Simulation summary

formula & symmetry & system & theory & remark & result & expt. \\
\hline
PNO & I212121 & +1.6% uniaxial strain along [100] & r2SCAN & - & distance from P to its farthest first-shell neighbor 1.598 angstrom; average transverse strain -0.050 % & - \\
In4AlN5 & Imm2 & - & HSE06 & - & theoretical E$_g$ (direct) 1.097 eV & - \\
rhombohedral TlAgSe$_2$ & R$\bar{3}$m & - & r2SCAN & - & D$_{calc}$ 8.357 g cm⁻³; ⟨d$_{NN}$⟩ 2.824 angstrom; unit cell dimension a 4.058 angstrom; lattice constant c 19.66 angstrom; average Tl-site bond length (6 nearest neighbors) 2.934 angstrom & - \\
BBr3 & P63/m & at 4 GPa & HSE06+D3 & - & average volume per atom 24.6 A^3/atom & BBr3 (P63/m) at ambient pressure: volume = 30.65 Å³/atom (diffraction) \\
tetragonal Ag$_2$ZnPt & P4mm & in the unit cell of PtAuAg$_2$ & HSE06 & - & theoretical bandgap 0.00 eV & - \\
monoclinic BiSbV$_2$O$_8$ & P2 & - & HSE06 & - & unit cell dimension a 5.343 angstrom; lattice parameter b 5.871 angstrom; lattice constant c 6.682 angstrom; D$_{calc}$ 4.478 g cm⁻³; ⟨d$_{NN}$⟩ 1.751 angstrom; angle between the a and c axes of the conventional cell 97.31 deg & - \\
trigonal SrBe$_2$As$_2$ & P$\bar{3}$m1 & - & r2SCAN & - & electron effective mass m* 0.38 m0 & - \\
Zr4V3CrGe4 & C2/m & - & SevenNet-0 (machine-learned potential) & - & Debye temperature Θ$_D$ from the average sound velocity 308.1 K & - \\
cubic aluminum nitride & F$\bar{4}$3m & +1.5% biaxial strain parallel to (001) & PBEsol & - & lowest zone-centre optic mode frequency (negative when imaginary) 629.1 1/cm; direction-averaged lattice contribution to the thermal conductivity at 300 K 266.6 W/mK; lattice thermal conductivity perpendicular to the c axis at 300 K 268.5 W/mK; c-axis component of the lattice thermal conductivity tensor at 300 K 262.8 W/mK; direction-averaged lattice contribution to the thermal conductivity at 300 K with every element isotopically pure 267.0 W/mK & unstrained AlN (P63mc): thermal conductivity = 170 W/(m K) (packaging ceramic), thermal conductivity = 170 W/(m K) (manufacturer's data); unstrained AlN (hexagonal, P63mc): thermal conductivity = 285 W/(m K) \\
trigonal ordered Cd$_{0.5}$Zn$_{0.5}$Te & P3m1 & - & r2SCAN+rVV10 & - & D$_{calc}$ 5.354 g cm⁻³; ⟨d$_{NN}$⟩ 2.675 angstrom; unit cell dimension a 4.463 angstrom; lattice constant c 15.57 angstrom; average Cd-site bond length (4 nearest neighbors) 2.947 angstrom & - \\
orthorhombic Pd$_2$Ca & Imma & - & PBEsol & - & E$_{form}$ -0.47 eV per atom & - \\
tetragonal Li$_4$OI$_2$ & I4/mmm & - & SevenNet-0 (machine-learned potential) & - & lowest zone-centre optic mode frequency (negative when imaginary) 50.68 1/cm & - \\
trigonal Hf$_2$N$_2$S & P$\bar{3}$m1 & at 2 GPa & CHGNet 0.3.0 (machine-learned potential) & - & average volume per atom 14.2 A^3/atom & - \\
NaCdTeI & R3m & - & PET-OMAD-S (machine-learned potential) & - & lowest zone-centre optic mode frequency (negative when imaginary) 19.78 1/cm & - \\
orthorhombic Li$_2$H$_4$O$_2$BrI & Pmm2 & - & PBEsol & - & Debye temperature Θ$_D$ from the average sound velocity 274.4 K & - \\
zinc blende cadmium sulfide & - & - & HSE06 & without LO-TO splitting & highest-frequency Γ mode without LO–TO splitting 227 1/cm & CdS (F-43m): highest zone-centre phonon = 246 cm⁻¹ (film, 4.1 nm, 100 K, in situ resonant Raman) \\